Calculations on a (110)-oriented surface of AlCuCo (I4mm) (slab thickness = 4.0 Å) with GGA-PBEsol yield an average nearest-neighbor distance of 2.368 Å, a separation of the film's two opposite outermost atomic planes of 2.542 Å and a shortest interatomic contact of 2.356 Å.
With GGA-PBE, we obtain for the (001) surface of HfZrO4 (P-421m) (19.3 Å film) an electron affinity of 2.03 eV.
Calculations on a neutral Al-on-Co antisite in CoAl (C2/m) (36-atom cell, Al-rich) with MACE-MPA-0 (machine-learned potential) yield an energy of formation of -0.38 eV.
Calculations on the (010) surface of InGaN2 (Pmc21) (17.5 Å film) with GGA-PBEsol yield an ionization potential (IP) of 5.17 eV.
With PET-OMAD-S (machine-learned potential), we obtain for W₂GeSi₃ (Amm2) a bulk modulus K of 208 GPa.
With LDA, we obtain for a (001)-oriented surface of B1 SnC (slab thickness = 11.9 Å) (remark: doubtful: it includes the strain energy of another functional's geometry) a specific surface energy of 0.92 J m⁻².
Calculations on a (100)-oriented surface of CuCoSi₂ (Pmn2₁) (slab thickness = 10.2 Å) with GGA-PBE yield a D(E) averaged from about 0.2 eV below to about 0.2 eV above EF of 0.453 states/eV per atom.
With GGA-PBEsol, we obtain for TiSiC₂ (P3m1) a cell length a of 3.179 Å and a lattice parameter c of 15.91 Å.
Calculations on NbYO₄ (P2₁/c) with r²SCAN yield a V/N of 13.1 Å3/atom. In experiments on NbYO4 (C2/c), the volume is 12.22 Å³/atom (diffraction).
With GGA-PBEsol, we obtain for a neutral Ti vacancy (site 2 of 2) in HfZrTi2O8 (P2) (24-atom cell) a largest single-site spin moment (m_max) of 0.373 Bohr magnetons.
Calculations on a (101) film of PdZn (about 9 Å thick) with r²SCAN yield an electron work function of 4.68 eV.
With PW91, we obtain for a (100)-oriented surface of NiMn₂Si (I4̄m2) (slab thickness = 5.4 Å) a magnetic moment of 1.36 Bohr magnetons per atom.
With GFN1-xTB (tight binding), we obtain for InGaAl10As12 (Amm2) a polycrystalline longitudinal sound velocity of 4.860 km s⁻¹, a transverse sound velocity vt of the polycrystalline aggregate of 2.447 km s⁻¹ and an elastic-constant Debye temperature TD of 290.9 K.
With HSE06@PBE, we obtain for a freestanding sheet of CdCl₂ (R3̄m) (layer count 1) a calculated minimum vertical band gap of 5.239 eV. In the lab, bulk CdCl2 (R-3m) shows a band gap of 6.4 eV (single crystal, near-normal-incidence reflectance).
With MACE-MPA-0+D3(BJ) (machine-learned potential), we obtain for a (100)-oriented surface of Zr₂SrBaO₆ (I4̄2m) (slab thickness = 8.8 Å) a specific surface energy of 1.35 J m⁻².
With WC, we obtain for a (0001)-oriented surface of α-Al₂O₃ (slab thickness = 8.7 Å) an ionization potential (IP) of 6.79 eV.